DFT results

GGA-PBEsol run on scheelite calcium tungstate, under 3 GPa pressure finished: average volume per atom = 12.4 A^3/atom; vs measured: CaWO4 (I41/a) at ambient pressure: volume = 13.03 Å³/atom (diffraction)
PET-OMAD-S (machine-learned potential) run on trigonal RhNaKRbH₆ in P3m1 finished: average volume per atom = 16.8 A^3/atom
HSE06 hybrid DFT run on SrTa2S5O in Cm finished: average volume per atom = 22.4 A^3/atom
HSE06 hybrid DFT run on trigonal Lu₃As₂S in P-3m1 finished: average volume per atom = 22.0 A^3/atom
MACE-MPA-0 (machine-learned potential) run on orthorhombic Rh₂Ni₃La in Cmmm finished: average volume per atom = 15.9 A^3/atom
MS2 run on cubic GaRhRuGe in F-43m finished: average volume per atom = 13.6 A^3/atom
HSE06 hybrid DFT run on orthorhombic PtMo in Pmma, (010) in-plane biaxial strain of -1.6% finished: average volume per atom = 14.6 A^3/atom
HISS run on monoclinic Pb₄SSe₂Te in P2/m finished: average volume per atom = 29.7 A^3/atom
MACE-MPA-0 (machine-learned potential) run on cubic K₆OTe₂ in Fm-3m finished: average volume per atom = 36.3 A^3/atom
r2SCAN meta-GGA run on tetragonal Ga₂PdLaSi in I4mm finished: average volume per atom = 19.4 A^3/atom
PET-OMAD-S (machine-learned potential) run on orthorhombic Be₄HgSe₄Te in Imm2 finished: average volume per atom = 20.0 A^3/atom
GGA-PBEsol run on rhombohedral Bi₂IrLiO₆ in R3, (11-20) in-plane biaxial strain of -2.4% finished: average volume per atom = 12.1 A^3/atom
GGA-PBEsol run on triclinic GaYZnSe₂STe in P1 finished: average volume per atom = 26.0 A^3/atom
PET-OMat-S (machine-learned potential) run on tetragonal RuTi₂Si₂ in P4/mbm finished: average volume per atom = 14.7 A^3/atom
rVV10 run on TiPtS2Se2 in P-3m1 finished: average volume per atom = 20.9 A^3/atom
r2SCAN meta-GGA run on orthorhombic yttrium niobate (YNbO₄) in Cmmm finished: average volume per atom = 13.3 A^3/atom; vs measured: YNbO4 (C2/c): volume = 12.36 Å³/atom (diffraction)
r2SCAN meta-GGA run on tetragonal Cs₃O₄F in I4/mmm finished: average volume per atom = 24.2 A^3/atom
r2SCAN meta-GGA run on monoclinic WYN₃ in Pm, (001) in-plane biaxial strain of +1.2% finished: average volume per atom = 15.5 A^3/atom
GGA-PBEsol run on GaAlP2 in R-3m finished: average volume per atom = 20.6 A^3/atom
GGA-PBEsol run on hexagonal TiNbCN in P-6m2 finished: average volume per atom = 10.6 A^3/atom
DFT-LDA run on orthorhombic Pb₃BaSe₄ in Cmmm finished: average volume per atom = 29.2 A^3/atom
HSE06 hybrid DFT run on tetragonal Zn₂CuHf₃ in P4/mmm finished: average volume per atom = 17.7 A^3/atom
r2SCAN meta-GGA run on tetragonal Al₃CuFe₂ in P4/mmm, -0.75% [110] uniaxial strain finished: average volume per atom = 11.9 A^3/atom
optB88-vdW run on IrRh in P-6m2 finished: average volume per atom = 14.4 A^3/atom